At the WC level, ZrNi$_{6}$Al [P4/mmm] (at 16 GPa) shows a N(E) within ~0.2 eV of E$_{F}$ of 0.683 states/eV per atom.
According to rVV10, YMg$_{3}$ [P6$_{3}$/mmc] (using the YAl$_{3}$ cell parameters) has a N(E) within ~0.2 eV of E$_{F}$ of 0.647 states/eV per atom.
At the Tersoff (force field) level, GaAs [P4$_{2}$/mnm] (+3.6% equibiaxial strain in (001)) (remark: without LO-TO splitting) shows a highest Γ-point phonon frequency of 388 1/cm. Experiment gives unstrained GaAs (F-43m) a highest zone-centre phonon of 269 cm⁻¹ (far-infrared ellipsometry).
At the DFT (r2SCAN) level, FeCoNi2 [P4/mmm] (-1% biaxial strain in the (001) plane) shows a magnetization M of 1.48 Bohr magnetons per atom.
At the DFT-PBEsol level, HfCr$_{2}$SiC$_{4}$ [P3m1] shows a C$_{44}$ of 19.07 GPa, a Poisson's ratio (Voigt–Reuss–Hill average) of 0.403, a v$_{L}$ (polycrystal) of 6.226 km s⁻¹, a polycrystalline shear wave velocity of 2.509 km s⁻¹ and a Debye temperature from elastic constants of 376.8 K.
According to DFT-PBEsol, PbSi$_{5}$C$_{6}$ [Pmm2] (remark: without LO-TO splitting) has a highest Γ-point phonon frequency of 876 1/cm.
At the DFT-PBEsol level, MgGeP$_{2}$O$_{8}$ [C2/m] shows an electron effective mass of 0.57 m_e.
At the DFT (LDA) level, LuScSi$_{2}$O$_{7}$ [C2] shows a mean atomic volume of 11.7 Å³ per atom.
At the DFT-PBEsol level, Ba2Au2SnAs [P-6m2] shows a N(E) within ~0.2 eV of E$_{F}$ of 0.548 states/eV per atom, an orientationally averaged unscreened plasma frequency of 3.006 eV, a Drude plasma frequency for light polarized in the basal plane of 3.643 eV, a free-carrier plasma energy in the c direction of 0.748 eV, a direction-averaged resistivity scaling figure of merit (ρ$_{0λ}$) of 29.14 10⁻¹⁶ Ω m² and a resistivity–mean free path product in the basal plane of 20.98 10⁻¹⁶ Ω m².
At the DFT (r2SCAN) level, ordered CdSn$_{0.5}$Si$_{0.5}$Bi$_{2}$ [I$\bar{4}$] shows a mean atomic volume of 35.9 Å³ per atom.
At the hybrid DFT (HSE06) level, VAl [Cm] shows a theoretical bandgap of 0.00 eV.
According to CHGNet 0.3.0 (machine-learned potential), BaMnWO6 [P312] (+2% uniaxial strain along [11-20]) has a strain-induced change in total energy of 1.602 meV atom⁻¹ and an applied uniaxial stress (σ > 0 for tension) of 1.762 GPa.
According to PET-OMAD-S (machine-learned potential), In$_{3}$BN$_{3}$P [P3m1] has a mean atomic volume of 14.7 Å³ per atom.
According to HISS, Nb$_{4}$SnC$_{2}$P [P$\bar{6}$m2] (using the Nb$_{4}$GaC$_{2}$P cell parameters) has a theoretical bandgap of 0.00 eV.
According to HSE06+D3, H [P6$_{3}$/mmc] (at 4 GPa) (remark: without LO-TO splitting) has a highest Γ-point phonon frequency of 4435 1/cm.
According to hybrid DFT (HSE06), BeCd$_{3}$S$_{2}$Se$_{2}$ [R3m] has a theoretical bandgap of 0.58 eV.
At the SOGGA level, TaNbAsP [Pc] (+1.5% biaxial strain in the (010) plane) shows a strain-induced change in total energy of 9.780 meV atom⁻¹ and a mean in-plane normal stress in the tension-positive convention of 6.483 GPa.
According to DFT-PBEsol, CaCu2GaAl [I-4m2] has a mean atomic volume of 17.2 Å³ per atom.
At the rVV10 level, Zr5S2Se6Te2 [P3m1] shows a C$_{33}$ of 43.53 GPa, a C$_{44}$ of 10.82 GPa and a Poisson's ratio (Voigt–Reuss–Hill average) of 0.248.
According to DFT-PBEsol, V$_{2}$Sn [I4/mmm] has a formation energy from the elements of -0.12 eV/atom.
According to DFT (r2SCAN), Au$_{2}$CdSnS$_{3}$Se [Cm] (remark: without LO-TO splitting) has a highest Γ-point phonon frequency of 358 1/cm.
At the WC level, ZnO shows a theoretical bandgap of 0.70 eV. As measured, it has a band gap of 3.3 eV (298 K).
At the DFT (r2SCAN) level, WO$_{3}$ [Pm$\bar{3}$m] (applied [001]–[110] shear of +6.75%) shows a theoretical lowest direct bandgap of 1.808 eV. Experimentally, unstrained WO3 (P21/c) has a smallest direct gap of 3.5 eV (direct optical gap, photoelectrochemical).
According to r²SCAN+SOC, ordered Ga$_{0.75}$Al$_{0.25}$P$_{0.5}$Sb$_{0.5}$ [P3m1] has a formation energy from the elements of -0.34 eV/atom.